Simulation summary

Calculations on A15 elemental iron (Pm-3n, No. 223) (-1.2% equibiaxial strain in (001)) with MEAM (force field) (remark: without LO-TO splitting) yield a top zone-centre optical mode of 400 cm⁻¹.
Calculations on MgSbSe2I (C2/m) (-0.8% uniaxial strain along [100]) with DFT (r2SCAN) (remark: without LO-TO splitting) yield a top zone-centre optical mode of 260 cm⁻¹.
As measured, unstrained ZrS3 (P21/m) has a highest zone-centre phonon of 525 cm⁻¹ (Raman). Calculations on ZrS₃ (zirconium trisulphide) (P2₁/m, No. 11) (-1.5% uniaxial deformation along [010]) with rVV10 (remark: without LO-TO splitting) yield a top zone-centre optical mode of 498 cm⁻¹.
Calculations on In3NAs2 (P3m1) (+2% biaxial strain in the (10-10) plane, other dimensions held) with DFT (PBEsol) (remark: without LO-TO splitting) yield a top zone-centre optical mode of 465 cm⁻¹.
Calculations on Ga₃Al₂P₃N₂ (R3m, No. 160) with PET-OMAD-S (machine-learned potential) (remark: without LO-TO splitting) yield a top zone-centre optical mode of 594 cm⁻¹.
With DFT-LDA, we obtain for LiInTe₂ (lithium indium ditelluride) (P-3m1, No. 164) (remark: without LO-TO splitting) a top zone-centre optical mode of 258 cm⁻¹.
Calculations on C15 TaCo₂ with hybrid DFT (HSE06) (remark: doubtful; without LO-TO splitting) yield a top zone-centre optical mode of 332 cm⁻¹.
With DFT (r2SCAN), we obtain for MnAu₅ (P-62m, No. 189) (at 9 GPa) (remark: doubtful; without LO-TO splitting) a top zone-centre optical mode of 186 cm⁻¹.
With Stillinger-Weber (force field), we obtain for ordered Cd₀.₂₅Hg₀.₇₅Se₀.₂₅Te₀.₇₅ (R3m, No. 160) (remark: without LO-TO splitting) a top zone-centre optical mode of 217 cm⁻¹.
Calculations on K2NaInI4 (P2/m) (+1.5% uniaxial strain along [010]) with DFT (PBEsol) (remark: without LO-TO splitting) yield a top zone-centre optical mode of 130 cm⁻¹.
Calculations on MgZrIrRh (F-43m) with SevenNet-l3i5 (machine-learned potential) (remark: without LO-TO splitting) yield a top zone-centre optical mode of 258 cm⁻¹.
With hybrid DFT (HSE06), we obtain for RuB (ruthenium monoboride) (P-6m2, No. 187) (+2% biaxial (10-10) strain at constant perpendicular cell length) (remark: without LO-TO splitting) a top zone-centre optical mode of 503 cm⁻¹.
Calculations on WAs₂ (tungsten diarsenide) (P6₄22, No. 181) with DFT (PBEsol) (remark: without LO-TO splitting) yield a top zone-centre optical mode of 242 cm⁻¹.
With hybrid DFT (HSE06), we obtain for ordered Sn₀.₁₂₅Si₀.₈₇₅ (Cm, No. 8) (remark: without LO-TO splitting) a top zone-centre optical mode of 516 cm⁻¹.
Calculations on ordered BiSI₀.₇₅Cl₀.₂₅ (Cm, No. 8) with rVV10 (remark: without LO-TO splitting) yield a top zone-centre optical mode of 238 cm⁻¹.
With PET-OMat-S (machine-learned potential), we obtain for TiV₂Mo (F-43m, No. 216) (remark: without LO-TO splitting) a top zone-centre optical mode of 258 cm⁻¹.
With DFT (PBEsol), we obtain for CsBrF2 (R-3m) (remark: without LO-TO splitting) a top zone-centre optical mode of 449 cm⁻¹.
With MACE-MPA-0 (machine-learned potential), we obtain for ScAlTa₂O₈ (P2/m, No. 10) (remark: without LO-TO splitting) a top zone-centre optical mode of 796 cm⁻¹.
Calculations on TiSnPtSe₆ (P3m1, No. 156) with rVV10 (remark: without LO-TO splitting) yield a top zone-centre optical mode of 250 cm⁻¹.
With DFT (PBEsol), we obtain for NaCaLaBr₆ (P3, No. 143) (remark: without LO-TO splitting) a top zone-centre optical mode of 147 cm⁻¹.
Calculations on RbNa₂SbO₄ (I-42m, No. 121) with r²SCAN+D3(BJ) (remark: without LO-TO splitting) yield a top zone-centre optical mode of 723 cm⁻¹.
Calculations on LaFe₂Ge₂ (I4/mmm, No. 139) with DFT (r2SCAN) (remark: without LO-TO splitting) yield a top zone-centre optical mode of 317 cm⁻¹.
Calculations on Cs₂MoCl₅ (P4/mmm, No. 123) with HISS (remark: not the ground state; without LO-TO splitting) yield a top zone-centre optical mode of 301 cm⁻¹.
Calculations on ordered In₀.₇₅Al₀.₂₅Sb₀.₇₅As₀.₂₅ (Cm, No. 8) (-1.5% uniaxial deformation along [100]) with DFT (r2SCAN) (remark: without LO-TO splitting) yield a top zone-centre optical mode of 325 cm⁻¹.